Simulation summary

We ran DFT (PBE) on CoGa$_9$Y (P6$_3$/mmc) and found that its volume is 18 Å³/atom.
When fluorite-type SiO2 (Fm-3m) is calculated with TASK, the calculated smallest direct gap is 3.759 eV. Experiment gives SiO2 (P42/mnm) an optical gap of 8.75 eV (single crystal, 290 K, optical absorption threshold).
When rock-salt BiSc (Fm-3m) (uniaxial [111] strain of -0.5%) is calculated with DFT (PBE) (remark: without LO-TO splitting), the top optical phonon is 182 cm-1.
When Al$_4$As$_3$Sb (R3m) is calculated with DFT-LDA, the hole mass (harmonic mean over directions) is 0.246 m_e.
When Sc2MnFeO6 (Fm-3m) is calculated with PBE+U, the density of states within about 0.2 eV of the Fermi level is 0.380 states/eV per atom, the spin polarisation near the Fermi level is -39.96 % and the largest spin moment on one atom is 3.945 μB.
When MnCdO4 (Imma) (at 9 GPa) is calculated with PET-OMat-S (machine-learned potential), the volume is 13 Å³/atom.
We ran DFT-LDA on HfTa3Si4 (Pmma) and found that its density of states within about 0.4 eV of the Fermi level is 0.406 states/eV per atom.
When AlN$_2$Y (P4/mmm) is calculated with DFT-LDA (remark: doubtful), the mean electron mass is 0.10 m_e.
When Pb$_3$S$_2$Se (P3m1) is calculated with DFT (PBE) (remark: without LO-TO splitting), the top optical phonon is 225 cm-1.
We ran PBEsol+D3 on In$_2$SSe (P6$_3$mc) and found that its calculated band gap is 0.5 eV.
We ran MACE-MPA-0 (machine-learned potential) on Na$_4$PtRuSb$_4$ (C2/m) and found that its bulk modulus is 30 GPa.
When monoclinic HfO2 (P21/c) (-1.5% biaxial strain in the (001) plane) is calculated with DFT (PBE), the longest distance from Hf to its first shell of neighbours is 2.277 Å and the strain normal to the (001) plane is 1.423 %.
We ran r2SCAN meta-GGA on Ge$_2$Hf$_3$ (P4/mbm) ((110) plane strained biaxially by -3%, remaining dimensions unchanged) and found that its mean distance to the nearest neighbour is 2.641 Å, its shortest distance from Ge to its first shell of neighbours is 2.528 Å and its longest distance from Ge to its first shell of neighbours is 2.792 Å.
We ran rSCAN on BaFe$_2$O$_6$Zr (P4/mmm) and found that its volume is 11 Å³/atom.
When Al$_2$AsSb (C222) (uniaxial [100] strain of -1.5%) is calculated with DFT (PBE), the energy relative to the unstrained cell is 1.187 meV/atom and the uniaxial stress, positive in tension is -0.931 GPa.
When O$_2$Ti (P3$_1$21) is calculated with DFT (PBE), the calculated band gap is 3.5 eV. As measured, O2Ti (phase not stated) has a band gap of 3.03 eV (0 K, direct).